La2RuAlO6 [P4/mmm, #123], 12 GPa by LDA -> volume 10.6 Å³/atom
PbBi [P4/mmm, #123] by PBE -> bulk modulus 44 GPa
KMnP [P4/nmm, #129], 8 GPa by PBEsol (remark: not the ground state) -> density of states within about 0.2 eV of the Fermi level 0.508 states/eV per atom, spin polarisation near the Fermi level -25.53 %, largest spin moment on one atom 1.319 μB; vs measured: KMnP (P4/nmm) at ambient pressure: ordered moment = 3.96 μB (powder, for Mn, 12 K, neutron diffraction)
La2FeScO6 [P4/mmm, #123] by PBE (remark: doubtful: the cells may be in different spin or electronic states, so their differences needn't come from the stated change) -> volume 12.3 Å³/atom
Y2Sc2InGa2N7 [Imm2, #44] by HSE06 -> computed band gap 2.16 eV
SnSi2CGe2 [P3m1, #156] by PET-OMat-S (machine-learned potential) -> energy of formation 0.42 eV/atom
Fe3PtB4 [Imm2, #44], at the lattice parameters of Fe3NiB4 by PBEsol -> net moment 0.39 μB/atom
ZrTiNbN3 [P3m1] by LDA -> density of states within about 0.2 eV of the Fermi level 0.397 states/eV per atom
NbTiN2 [P4/mmm, #123] by r²SCAN -> volume 10.2 Å³/atom
Ni2Ge [P63/mmc, #194] by PBEsol -> volume 11.5 Å³/atom
delta′-Ti2N [I41/amd], -1.6% biaxial strain in the (001) plane by LDA -> density of states within about 0.2 eV of the Fermi level 0.392 states/eV per atom
Si4C3Ge [Pmm2, #25] by LDA -> density of states within about 0.2 eV of the Fermi level 0.115 states/eV per atom
wurtzite AlN [P63mc] by rSCAN -> elastic Debye temperature 969.9 K; vs measured: Debye temperature = 950 K (wurtzite, 0 K, calorimetric)
MoP [P63/mmc, #194], relaxed from the NiAs structure type by TPSS -> density of states within about 0.2 eV of the Fermi level 0.425 states/eV per atom, mean Fermi velocity 5.944 10⁵ m/s
SnTiO3 [Amm2, #38] by r²SCAN -> energy of formation -2.48 eV/atom
CsKBr2 [P-3m1, #164] by PET-OMat-S (machine-learned potential) (remark: without LO-TO splitting) -> top optical phonon 116 cm-1
Se5S [P1], +1% uniaxial strain along [001] by GW (G0W0@PBE) -> computed band gap 1.79 eV
MoTiCN [Pm], on the lattice of CrTiCN by r²SCAN -> mean distance to the nearest neighbour 2.051 Å, mean distance from the Mo site to its 6 nearest neighbours 2.146 Å
W4S7Se [P3m1], +2.4% biaxial strain in the (0001) plane, other dimensions held by PBE -> computed smallest direct gap 1.032 eV
KBiHf2O6 [C2/m, #12] by PBE -> transverse speed of sound in a polycrystal 2.348 km/s, elastic Debye temperature 295.1 K
WSSe, sheet, +1.6% biaxial strain in its plane by Stillinger-Weber (force field) -> lowest optical phonon at the zone centre (negative if imaginary) 200.9 cm⁻¹
PbFe2SnO6 [R3] by PBEsol -> lattice constant a 5.386 Å, lattice constant c 14.10 Å, density 7.504 g/cm³, mean distance to the nearest neighbour 2.006 Å, shortest distance from Pb to its first shell of neighbours 2.421 Å, longest distance from Pb to its first shell of neighbours 2.586 Å
ZnSnPAs [I212121, #24], (001) biaxial strain, ε = +1% by PBE (remark: doubtful: the gap is so narrow that the bands may be crossed or inverted) -> computed band gap 0.11 eV
PbO [Fm-3m] by LDA (remark: doubtful: it includes the strain energy of another functional's geometry) -> energy relative to the Pbcm structure 150.1 meV/atom